1. K2LiSb3O9 in P-3: an optimally tuned hybrid with spin-orbit coupling calculated VBM–CBM gap 5.85 eV
2. Li2CaB6Te2 in Aea2: HSE06 hybrid DFT calculated VBM–CBM gap 0.48 eV
3. Y2TaS5 in P-1: r2SCAN+rVV10 calculated VBM–CBM gap 0.09 eV
4. ZnAl2S4 in Cm: r2SCAN meta-GGA calculated VBM–CBM gap 3.34 eV; vs observed: ZnAl2S4 (Fd-3m): band gap 3.5 eV (single crystal, 300 K, optical absorption edge)
5. AgMg2Ga2NOF12 in Cm: GW (G0W0 from HSE06) calculated VBM–CBM gap 6.45 eV
6. NaInI4 in P2_12_12_1: r2SCAN+rVV10 calculated VBM–CBM gap 2.63 eV
7. In3As5F12 in P6_3mc: HSE06 hybrid DFT calculated VBM–CBM gap 2.29 eV
8. Co2Ni4N in Cmmm: r2SCAN meta-GGA calculated VBM–CBM gap 0.00 eV